First-principles data

formula & symmetry & system & theory & remark & result & lab value \\
\hline
C$_{4}$H$_{4}$GaI$_{3}$N$_{2}$ & P$\bar{1}$, no. 2 & -3.6% equibiaxial strain in (010) & rVV10 & - & computed energy band gap 2.0 eV & - \\
Ta$_{3}$V$_{2}$Al$_{6}$ & Cmmm, no. 65 & - & PBEsol & - & near-Fermi-level density of states (DOS, window half-width ≈ 0.4 eV) 0.644 states/eV per atom & - \\
americium antimonide (AmSb) & R$\bar{3}$m, no. 166 & - & r²SCAN & - & near-Fermi-level density of states (DOS, window half-width ≈ 0.4 eV) 1.778 states/eV per atom; largest on-site spin moment 6.396 μ_B & - \\
Mg$_{2}$Ti$_{4}$CN & P$\bar{3}$m1, no. 164 & uniaxial strain ∥ [0001]: -3% & SCAN & - & near-Fermi-level density of states (DOS, window half-width ≈ 0.2 eV) 0.603 states/eV per atom & - \\
In$_{3}$B$_{2}$As$_{2}$Sb$_{3}$ & Cm, no. 8 & - & PBEsol & - & average volume per atom 25 Å³ per atom & - \\
HfZr$_{2}$Mn$_{3}$ & P$\bar{3}$m1, no. 164 & ferromagnetic order & LDA & doubtful: the average over energy may be far from the value at the Fermi level itself, and can even change the other way & near-Fermi-level density of states (DOS, window half-width ≈ 0.4 eV) 1.482 states/eV per atom & - \\
CsLaCdTe$_{3}$ & Cmcm, no. 63 & uniaxial strain ∥ [100]: +1.5% & B3LYP & - & computed minimum direct band gap 2.865 eV & - \\
InAlWO6 & P-31c, trigonal & - & LDA & - & computed minimum direct band gap 2.674 eV & - \\
ZnSnSeTe & P3m1 & - & rVV10 & - & Voigt–Reuss–Hill shear modulus 11.62 GPa; polycrystalline Young's modulus (Hill) 30.76 GPa; elastic constant C$_{11}$ 58.37 GPa; elastic constant C$_{12}$ 27.00 GPa; elastic constant C$_{13}$ 14.58 GPa; elastic constant C$_{33}$ 41.17 GPa & - \\
strontium metaborate (SrB$_{2}$O$_{4}$) & Cccm, no. 66 & - & PBEsol & - & formation energy per atom -2.7 eV/atom & - \\
Rb$_{2}$PbBr$_{4}$ & C2/m, no. 12 & - & HSE06 & - & computed energy band gap 3.8 eV & - \\
Cs2ReCl6 & Fm-3m & - & PBEsol & - & threshold energy for strong absorption (10 per micrometer) 2.948 eV; reflectivity R(λ = 589 nm) 13.17 %; RI at 589 nm 2.139; 589 nm extinction coefficient 0.000; RI at 193 nm 2.225; 193 nm extinction coefficient 0.492 & - \\
2H-TaS2 & P63/mmc & - & r²SCAN & doubtful: it includes the strain energy of another functional's geometry & formation energy per atom -1.2 eV/atom & formation enthalpy -354 kJ/mol, or -1.223 eV/atom (powder, Kubaschewski's thermochemical tables) \\
SrAg$_{4}$ & I4/mmm, no. 139 & - & PET-MAD-S 1.6 (machine-learned potential) & - & elastic constant C$_{44}$ 19.43 GPa; ν$_{VRH}$ 0.383; longitudinal acoustic velocity (polycrystalline average) 3.159 km s⁻¹; polycrystalline transverse sound velocity 1.377 km s⁻¹; Debye temperature from elastic constants 162.7 K & - \\
Mg$_{2}$CdZn$_{2}$Se$_{5}$ & I$\bar{4}$m2, no. 119 & uniaxial strain ∥ [100]: +3.6% & r²SCAN & - & computed minimum direct band gap 2.014 eV & - \\
nevskite (bismuth monoselenide) & - & applied [11$\bar{2}$0]–[0001] shear of +4.5% & vdW-DF3-opt2 & - & E$_{strain}$ 5.088 meV atom⁻¹; shear stress τ 1.190 GPa & - \\
K$_{2}$CaBr$_{4}$ & I4/mmm, no. 139 & - & rMS-RPBEl & - & formation energy per atom -1.9 eV/atom & - \\
TaRhAu & I4mm, no. 107 & -3.6% equibiaxial strain in (001) & LDA & - & average volume per atom 15 Å³ per atom & - \\
CuGaSnSe$_{4}$ & I$\bar{4}$, no. 82 & +1% equibiaxial strain in (001) & PET-OMat-S (machine-learned potential) & - & E$_{strain}$ 0.681 meV atom⁻¹; average in-plane stress (tensile positive) 0.415 GPa & - \\
LaPd$_{4}$Al$_{3}$ & C2/m, no. 12 & (0001) in-plane biaxial strain of +2%, no out-of-plane cell relaxation & r²SCAN & - & average nearest-neighbor distance 2.641 angstrom; shortest La nearest-neighbour distance 3.204 angstrom; longest La bond length in the first coordination shell 3.206 angstrom & - \\
GeBi2Sb2Se7 & P-3m1 & - & LDA & doubtful: the gap is so narrow that the bands may be crossed or inverted & computed minimum direct band gap 0.141 eV & - \\
cubic SrVO3 & Pm-3m & - & revTPSS & doubtful: the k-mesh, or the interpolation on it, may be too coarse & magnetization M 0.1 Bohr magnetons per atom & - \\
CrNi2Ga & P4/mmm & - & MACE-MPA-0 (machine-learned potential) & - & lowest zone-center optical phonon frequency (negative if imaginary) 117.3 cm⁻¹ & - \\
W$_{2}$CoPtSi$_{2}$ & R$\bar{3}$m, no. 166 & - & MACE-MPA-0 (machine-learned potential) & doubtful: it relaxed to a cell whose proportions differ from the given one's by over 8% & B$_{0}$ 188 GPa & - \\
TiSn$_{2}$VSe$_{3}$S$_{5}$ & Pm, no. 6 & - & MS-PBEl & - & near-Fermi-level density of states (DOS, window half-width ≈ 0.4 eV) 0.371 states/eV per atom; spin polarization P close to the Fermi level 37.54 %; largest on-site spin moment 1.474 μ_B & - \\
Pb$_{2}$NiO$_{3}$F & P4/nmm, no. 129 & - & optB86b-vdW & doubtful: the cells may be in different spin or electronic states, so their differences needn't come from the stated change & near-Fermi-level density of states (DOS, window half-width ≈ 0.4 eV) 0.317 states/eV per atom; spin polarization P close to the Fermi level 5.54 % & - \\
RhPb$_{2}$ & Fddd, no. 70 & in the RhIn$_{2}$ lattice & r²SCAN & - & computed energy band gap 0.0 eV & unstrained RhPb2 (C16, I4/mcm): band gap 0 eV (a metal, no gap) \\
PdS2 & Pnnm & +1.2% biaxial strain in the (100) plane & TM & - & average volume per atom 18 Å³ per atom & unstrained PdS2 (Pbca): volume 18.99 Å³/atom (diffraction) \\
In2Ga4Te3S3 & Cm & +6.75% shear strain between [010] and [001] & rev-vdW-DF2 & - & computed minimum direct band gap 0.902 eV & - \\
fergusonite LuNbO4 & C2/c & - & r²SCAN & - & computed minimum direct band gap 4.165 eV & - \\
C$_{7}$H$_{10}$N$_{2}$O$_{2}$ & P$\bar{1}$, no. 2 & at 2 GPa & HSE06+D3(BJ) & - & computed energy band gap 5.7 eV & - \\
Au$_{3}$CuSn$_{3}$ & R$\bar{3}$, no. 148 & - & LDA & - & near-Fermi-level density of states (DOS, window half-width ≈ 0.4 eV) 0.351 states/eV per atom & - \\